DFT results

- InGaN2 [R-3m], at 4 gigapascals: DFT-PBE calculated direct band gap 0.800 eV; vs experiment: In0.5Ga0.5N (alloy, wurtzite, P63mc): band gap 1.75 eV (film, 295 K, optical absorption)
- Ga2PAs [P-4m2], +1.5% shear strain between [110] and [001]: GW (G0W0 from PBEsol) calculated direct band gap 1.454 eV; vs experiment: GaP0.5As0.5 (alloy, F-43m): smallest direct gap 2.04 eV (polycrystal, 1e+17 carriers per cm³, 300 K, electroreflectance)
- CdSSe4 [Pmn21]: HSE06@PBE calculated direct band gap 1.450 eV
- MgZnO2 [R-3m], +2% (0001) biaxial strain, out-of-plane dimension fixed: DFT-PBEsol calculated direct band gap 2.660 eV; vs experiment: MgZnO2 (alloy, P63mc): band gap 4.5 eV (film)
- cubic perovskite PbSnO3 [Pm-3m]: DFT-r2SCAN calculated direct band gap 3.384 eV; vs experiment: PbSnO3 (Fd-3m): band gap 2.8 eV (powder, UV-vis diffuse reflectance)
- ZrS2 [P21/c]: DFT (LDA) calculated direct band gap 0.834 eV
- rhombohedral perovskite BiAlO3: DFT-HSE06 calculated direct band gap 4.076 eV
- PbTi2SnO6 [P4mm]: DFT-HSE06 calculated direct band gap 3.056 eV
- PbMgSSe [Pmm2]: DFT-PBEsol calculated direct band gap 1.679 eV
- ZnCl2 [P42/mnm]: PW91 calculated direct band gap 2.933 eV
- smithsonite (ZnCO3) [R-3c], -3% biaxial strain in the (10-10) plane: DFT-PBE calculated direct band gap 4.609 eV
- ZrPtS4 [P2/m]: GW (G0W0 from PBE) calculated direct band gap 1.356 eV
- Si11GeN16 [P1], -1% [001] uniaxial strain: PBE+D3(BJ) calculated direct band gap 4.591 eV
- AgBiV4O12 [P-1], at 5 GPa: DFT-r2SCAN calculated direct band gap 0.892 eV
- GaScN2 [P3m1]: RPBE calculated direct band gap 2.529 eV
- Ag2PdP2O7 [C2/c]: PBE+D2 calculated direct band gap 1.231 eV
- GaB3N2P2 [Pmm2], at 4 GPa: DFT-HSE06 calculated direct band gap 1.716 eV
- PbSi2N4 [P21/m]: optB88-vdW calculated direct band gap 1.035 eV
- CdHgS2 [R3m], +1% uniaxial strain along [11-20], other dimensions held: HSE06@PBE calculated direct band gap 0.941 eV
- AlB3N2P2 [Pmm2]: r²SCAN0 calculated direct band gap 2.745 eV
- 2H-WS2: DFT (LDA) calculated direct band gap 1.911 eV; vs experiment: smallest direct gap 1.97 eV (roughly, as the A exciton's energy, at an unstated temperature, by spectroscopic ellipsometry, on exfoliated multilayer flakes)
- Al2AgCuCl8 [P-4]: SCAN calculated direct band gap 2.868 eV
- Ge5SiN8 [R-3m], +2% (10-10) biaxial strain, out-of-plane dimension fixed: DFT-PBEsol calculated direct band gap 1.786 eV
- Zn2GaIn3O8 [R-3m], biaxially strained by +2.4% in the (0001) plane: DFT (LDA) calculated direct band gap 1.126 eV
- In5Ga3Se5S3 [Pm]: HSE06@PBE calculated direct band gap 1.381 eV
- CuAu-I GaAlAs2, +1% [001] uniaxial strain: HSE06@PBE calculated direct band gap 1.951 eV
- CsRbCu2Hf2N4 [I-42m]: DFT-r2SCAN calculated direct band gap 0.979 eV
- alpha-GaN, at 1.5 gigapascals: HSEsol calculated direct band gap 2.831 eV; vs experiment: GaN (wurtzite, P63mc) at ambient pressure: band gap 3.5 eV
- GaAlPSb [Pmm2], +2.25% shear, axes [010] and [001]: PBE0@PBE (remark: doubtful: the step to a band edge, which was taken from another method's bands, may not hold here) calculated direct band gap 1.660 eV
- anatase TiO2 [I41/amd]: LDA (VWN) calculated direct band gap 2.376 eV; vs experiment: smallest direct gap 3.5 eV (anatase)
- TlTaS3 [Pnma]: HSE06@PBE calculated direct band gap 1.280 eV; vs experiment: band gap 0.78 eV (chain structure of edge-sharing double octahedra, powder, optical measurement)
- YGa2N3 [Immm]: mBJ calculated direct band gap 1.971 eV